{"formula": "δ3-MoN", "xc": "PBE+D3", "bulk modulus [GPa]": 355, "experiment": "bulk modulus = 360 GPa (polycrystal, ultrasonic velocities)"}
{"formula": "mullite-type Bi2Fe4O9", "xc": "revPBE", "energy of formation [eV per atom]": -1.2}
{"formula": "tetragonal spinel Mn3O4", "case": "using the r2SCAN+U-optimized structure", "xc": "G0W0@r²SCAN+U", "calculated band gap [eV]": 2.6}
{"formula": "orthorhombic Ag2GeS3", "sg": "Cmc21, no. 36", "xc": "RPBE", "energy of formation [eV per atom]": -0.2, "experiment": "formation enthalpy = -198 kJ/mol (298 K, EMF)"}